Computed values

We ran PBEsol on Hf₁₀Ga₆N (P3̄1m, #162) and found that its DOS within ~0.4 eV of EF is 0.677 states/eV per atom.

We ran HSE06 on AgAlS₂ (R3m, #160) and found that its volume is 18.5 Å³ per atom. When AgAlS2 (P3m1) is measured, the volume is 18.14 Å³/atom (diffraction).

When LiMnSb (P4/nmm, #129) is calculated with PBEsol (remark: not the ground state), the formation energy from the elements is -0.03 eV atom⁻¹.

When FeRh3Al2 (P4/mmm) (-0.8% biaxial strain in the (001) plane) is calculated with PBEsol, the DOS within ~0.2 eV of EF is 0.492 states/eV per atom, the spin polarisation near the Fermi level is -64.45 %, the largest single-site spin moment (m_max) is 3.098 μB, the magnetocrystalline anisotropy energy E_MCA (positive favors an easy axis) is 0.006 meV atom⁻¹, the Ku is 0.073 MJ/m³ and the μ_orb of the most magnetic element is 0.050 μB.

When Ga₅Al₃N₅As₃ (Pm, #6) is calculated with HSE06, the DOS within ~0.4 eV of EF is 0.153 states/eV per atom.

When GaGdO₃ (Cmcm, #63) is calculated with r²SCAN (remark: doubtful), the me* is 0.86 m_0.

When Pt₄Mg₃Al (I4/mmm, #139) is calculated with HSE06, the elastic stiffness constant C33 is 216.0 GPa, the elastic stiffness constant C44 is 85.83 GPa, the Poisson's ratio from the Hill-averaged bulk and shear moduli is 0.272, the longitudinal sound speed in the polycrystalline material is 4.611 km s⁻¹, the polycrystalline transverse sound velocity is 2.582 km s⁻¹ and the Debye temperature from elastic constants is 346.1 K.

We ran HSE06+D3 on C₁₆H₄F₆P₂Se₂ (P1̄, #2) (at 1.5 GPa) and found that its maximum first-shell C–neighbour separation r_max is 1.457 Å and its volume change is -9.593 %.